AuCu3Sn4 (C2/m) by PBEsol -> computed energy gap 0.00 eV
ordered NiGe0.125Si0.875 (Cm), -0.5% biaxial strain in the (001) plane by LDA -> average DOS within approximately ±0.4 eV of the Fermi level 0.277 states/eV per atom
Bi2 Sb1 Sc1 Te6, 2D sheet by PBE -> computed E_g (direct) 1.251 eV
Hf1 S5 Se1 Sn2, 2D sheet, -2.4% biaxial strain in its plane by PBE0@PBE -> E_vac − E_VBM 6.79 eV
pyrite-type titanium dioxide (Pa-3) by rigid-ion Morse (force field) -> polycrystalline longitudinal sound velocity 9.241 km s⁻¹, S-wave velocity of the polycrystalline material 4.881 km s⁻¹, Θ_D (elastic) 756.0 K; vs experimental value: TiO2 (phase not stated): Debye temperature = 760 K (calorimetric, low-temperature limit); TiO2 (rutile, P42/mnm): longitudinal speed of sound = 9400 m/s (average value), transverse speed of sound = 5400 m/s (average value)
Al1 Ga6 In1 Sb8 (F-43m), +2% biaxial strain in the (110) plane by PET-OMat-S (machine-learned potential) -> V/N 31.8 Å³/atom
Al2 Li1 Ni1 (Fm-3m), at 4 GPa by MS2 -> V/N 12.1 Å³/atom
Ag1 Cl1 La1 N1 (R3m), +3% biaxial strain in the (0001) plane by HSE06@PBE -> computed energy gap 2.76 eV
GaAlAs2 (P3m1) by PBE -> bulk modulus B_0 63 GPa
rock-salt mercury sulfide (Fm-3m), at 6 GPa by PBE -> V/N 20.1 Å³/atom; vs experimental value: HgS (F-43m) at ambient pressure: volume = 25.05 Å³/atom (diffraction)
ordered Hf0.5Zr0.5O2 (Pc), +2.4% uniaxial strain along [010] by PBEsol -> V/N 11.2 Å³/atom
Fe12 Ga5 Nd2 (R-3m) by PBE (remark: 4f levels left out) -> computed k-mesh bandgap (can be wider than the actual bandgap, values under 0.1 eV given as 0) 0.00 eV